ZnGaF5 in Immm, +3% uniaxial strain along [100] / GGA-PBEsol / hole mass (harmonic mean over directions): 1.903 m_e / uniaxial stress, positive in tension: 6.138 GPa
MoS2 in P-6m2, at 2 GPa / GFN1-xTB (tight binding) (remark: doubtful: it relaxed to a cell whose proportions differ from the given one's by over 8%) / hole mass (harmonic mean over directions): 1.173 m_e [experiment: MoS2 (2H, P63/mmc) at ambient pressure: hole mass = 0.8 m_e (in the basal plane, 20 K, ARPES)]
HfZrO4 in P-4m2 / rev-vdW-DF2 (remark: doubtful) / hole mass (harmonic mean over directions): 1.232 m_e
tetragonal AgInSnTe4 (silver indium tin telluride) in I-4, #82 / r²SCAN / hole mass (harmonic mean over directions): 0.219 m_e
trigonal NaLi2IrH6 (sodium lithium iridium hydride) in P-3m1, #164 / r²SCAN (remark: doubtful: two programs disagree under PBEsol) / hole mass (harmonic mean over directions): 8.503 m_e
wolframite-type GaNbO4 / GGA-PBEsol (remark: doubtful) / hole mass (harmonic mean over directions): 2.085 m_e
MgZn5S6 in C222, -3% uniaxial strain along [001] / WC / hole mass (harmonic mean over directions): 0.416 m_e / median energy of the optical transitions: 6.093 eV
C8H2Cl4O4 in C2/m, at 6 GPa / r²SCAN+rVV10 / hole mass (harmonic mean over directions): 2.561 m_e
pyrochlore Lu2Pt2O7, -2.4% biaxial strain parallel to (111) / r²SCAN / hole mass (harmonic mean over directions): 1.421 m_e / median energy of the optical transitions: 6.001 eV / energy relative to the unstrained cell: 18.57 meV/atom / mean in-plane stress, positive in tension: -10.22 GPa
monoclinic ordered GaTe0.625Se0.375 in Pm, #6, Pm configuration, 36% heteroatomic pairs / AK13 / hole mass (harmonic mean over directions): 0.515 m_e
orthorhombic BaPbAl4Se4Te4 in C222, #21 / AM05 / hole mass (harmonic mean over directions): 0.489 m_e / median energy of the optical transitions: 4.325 eV
trigonal AlSnTe3 (aluminum tin telluride) in P-31m, #162, using the AlGeTe3 cell parameters / rev-vdW-DF2 (remark: doubtful: the gap is so narrow that the bands may be inverted) / hole mass (harmonic mean over directions): 0.405 m_e
IrBiSe in P213, +0.8% uniaxial strain along [111] / MS1 / hole mass (harmonic mean over directions): 0.341 m_e
monoclinic Au2CO3 in P2_1/m, #11 / TASK / hole mass (harmonic mean over directions): 1.510 m_e
BeZnSe2 in Cm, -0.8% uniaxial strain along [010] / r²SCAN / hole mass (harmonic mean over directions): 0.372 m_e / energy relative to the unstrained cell: 0.462 meV/atom / uniaxial stress, positive in tension: -0.855 GPa
monoclinic C10H12N2 in P2_1/c, #14 / r²SCAN+rVV10 / hole mass (harmonic mean over directions): 2.083 m_e
trigonal MgZrN2 (magnesium zirconium nitride) in P3m1, #156 / r²SCAN (remark: doubtful) / hole mass (harmonic mean over directions): 0.578 m_e
Cs2ScI5 in P4/mmm, +0.75% uniaxial strain along [001] / r²SCAN (remark: doubtful) / hole mass (harmonic mean over directions): 0.921 m_e
cubic Ne in Im-3m, #229 / rVV10 (remark: doubtful: two programs disagree under rVV10) / hole mass (harmonic mean over directions): 5.479 m_e
tetragonal LiAgAlInS4 in I-4, #82, strained +0.75% in shear between [001] and [100] / r²SCAN (remark: doubtful) / hole mass (harmonic mean over directions): 1.577 m_e
orthorhombic CdZn4S2Se3 in Imm2, #44, (100) plane strained biaxially by -3%, remaining dimensions unchanged / GGA-PBEsol / hole mass (harmonic mean over directions): 0.273 m_e / mean in-plane stress, positive in tension: -5.327 GPa
monoclinic Mg4HgPbSe4Te2 in Cm, #8, -3% biaxial strain parallel to (010) / r²SCAN / hole mass (harmonic mean over directions): 1.224 m_e / energy relative to the unstrained cell: 6.785 meV/atom / mean in-plane stress, positive in tension: -1.092 GPa
monoclinic CH6N4O4 in P2_1/c, #14, at 2 gigapascals / r²SCAN+D4 (remark: doubtful) / hole mass (harmonic mean over directions): 2.175 m_e
Sr2CaBN3 in P4/mmm / GGA-PBEsol (remark: doubtful) / hole mass (harmonic mean over directions): 0.621 m_e
YBO2Se in Cmc21, -1.2% uniaxial strain along [010] / HSE06 (remark: doubtful) / hole mass (harmonic mean over directions): 0.705 m_e
trigonal SnPtS4 (tin platinum sulfide) in P-3m1, #164 / r²SCAN+D3(BJ) / hole mass (harmonic mean over directions): 1.106 m_e
trigonal Li2HfBr6 (lithium hafnium bromide) in P-31m, #162 / rev-vdW-DF2 / hole mass (harmonic mean over directions): 0.930 m_e / shear modulus (Hill average): 9.70 GPa / Young's modulus (Hill average): 24.20 GPa / elastic constant C11: 42.83 GPa / elastic constant C12: 11.53 GPa
trigonal Ga5Al3Te3Se5 in P3m1, #156, strained +2.4% in shear between [11-20] and [1-100] / rev-vdW-DF2 / hole mass (harmonic mean over directions): 0.273 m_e / energy relative to the unstrained cell: 1.470 meV/atom / shear stress: 0.726 GPa
Cs4Au2AsP in Amm2, -0.8% uniaxial strain along [100] / r²SCAN / hole mass (harmonic mean over directions): 0.911 m_e / energy relative to the unstrained cell: 0.132 meV/atom / uniaxial stress, positive in tension: -0.111 GPa
monoclinic NaCuH2S2 in Pm, #6 / GGA-PBEsol / hole mass (harmonic mean over directions): 0.581 m_e
monoclinic MgGeN2 in Cm, #8 / GGA-PBEsol (remark: doubtful) / hole mass (harmonic mean over directions): 1.335 m_e
SrMnTeO6 in P312 / HSE06 / hole mass (harmonic mean over directions): 2.882 m_e / shear modulus (Hill average): 55.02 GPa / Young's modulus (Hill average): 141.4 GPa / elastic constant C11: 250.4 GPa / elastic constant C12: 104.6 GPa / elastic constant C13: 56.16 GPa